Simulation summary

crystal  space group  theory  elastic stiffness coefficient c33 [GPa]  elastic stiffness coefficient c44 [GPa]  elastic stiffness coefficient c66 [GPa]  experiment
CoP3  Im-3  revPBE+D3  352  120  120  -
cubic perovskite potassium niobate  -  HSEsol  463  106  106  C44 = 90 GPa (cubic, high-temperature cubic phase)
γ′-Ni3Al  Pm-3m  rVV10  244  130  130  C44 = 120 GPa (γ')
tetragonal tungsten monoboride  -  optB88-vdW  556  208  235  -
SmAlO3  Pnma  revTPSS  389  143  132  -
PbFeO(BO3)  Pnma  r2SCAN+rVV10  136  73.5  44.0  -
rock-salt LaTe  Fm-3m  rev-vdW-DF2  154  7.8  7.8  -
rock-salt EuSe  Fm-3m  r2SCAN+D3  131  24.4  24.4  C44 = 22.8 GPa (NaCl type, single crystal)
zinc-blende gallium phosphide  -  LDA  142  71.1  71.1  C44 = 70.33 GPa (single crystal, 300 K)
Bi2Ge3O9  P6_3/m  vdW-DF2  66.8  25.8  35.5  -
B20 iron monosilicide  -  OFR2  430  170  170  C44 = 125.2 GPa (single crystal, 300 K)
BaMnF4 (barium manganese fluoride)  Cmc2_1  revTPSS  64.6  19.1  20.8  -
alpha-Zr  P63/mmc  PBEsol  172  21.8  41.8  C33 = 165.17 GPa (hcp, single crystal, 298 K), C44 = 32 GPa (hexagonal, single crystal, 293 K), C66 = 43.2 GPa (α, single crystal, 73 K)
cubic perovskite potassium nickel trifluoride  -  PBEsol  165  35.0  35.0  -
Be  P63/mmc  vdW-DF2  383  167  142  C33 = 336.4 GPa (single crystal, 298 K, adiabatic), C44 = 162.5 GPa (single crystal, 298 K, adiabatic), C66 = 132.8 GPa
hexagonal CrH  P63/mmc  HSE06  167  65.7  79.4  -